First-principles data

LiAlHO (Cm); r2SCAN+rVV10; average volume per atom 9.2 Å3/atom
B2 cesium bromide; DFT-r2SCAN; average volume per atom 40.4 Å3/atom
VAl2Te4 (#164); r2SCAN+rVV10; average volume per atom 29.9 Å3/atom
Fe3MnCs4O8 (#18); DFT-HSE06; average volume per atom 18.3 Å3/atom
TaO2(NO3) (P-1); r2SCAN+rVV10; average volume per atom 12.5 Å3/atom
AlSeF7 (#143); DFT-r2SCAN; average volume per atom 15.8 Å3/atom
CoBiYO6 (#14); r2SCAN+U+rVV10; average volume per atom 12.2 Å3/atom
Au3MoP2 (#187); r2SCAN+rVV10; average volume per atom 17.1 Å3/atom
CuO (Cccm); DFT-HSE06; average volume per atom 9.8 Å3/atom [experiment: CuO (C2/c): volume 10.13 Å³/atom (diffraction)]
Ac2NI3 (#2), no spin; vdW-DF-cx; average volume per atom 34.1 Å3/atom
InAlSi2S6 (R3); DFT-r2SCAN; average volume per atom 21.5 Å3/atom
MoAl2GaTe6 (#1); r2SCAN+rVV10; average volume per atom 31.4 Å3/atom
TaGaCoS5 (#186); r2SCAN+rVV10; average volume per atom 18.0 Å3/atom
VAlSiBO6 (#5); r2SCAN+U; average volume per atom 8.9 Å3/atom
Mn3Pd (P63/mmc); DFT-r2SCAN; average volume per atom 14.6 Å3/atom
orthorhombic terbium chromite; DFT-r2SCAN; average volume per atom 11.0 Å3/atom
ordered Cs0.75Rb0.25Au (#194); DFT-r2SCAN; average volume per atom 58.1 Å3/atom
Fe3CoCs3O8 (#1); DFT-HSE06; average volume per atom 19.3 Å3/atom
MgCr2As2 (P42/nmc); r2SCAN+rVV10; average volume per atom 20.5 Å3/atom
Hf5Ti2B2 (P21/m); DFT-r2SCAN; average volume per atom 17.1 Å3/atom
TiAlScO5 (#58); DFT-r2SCAN; average volume per atom 13.2 Å3/atom
MoCa3O6 (#148); DFT-r2SCAN; average volume per atom 13.8 Å3/atom
Ca3SiSe5 (#57); DFT-r2SCAN; average volume per atom 27.7 Å3/atom
VMg2Se4F (#6); r2SCAN+rVV10; average volume per atom 19.3 Å3/atom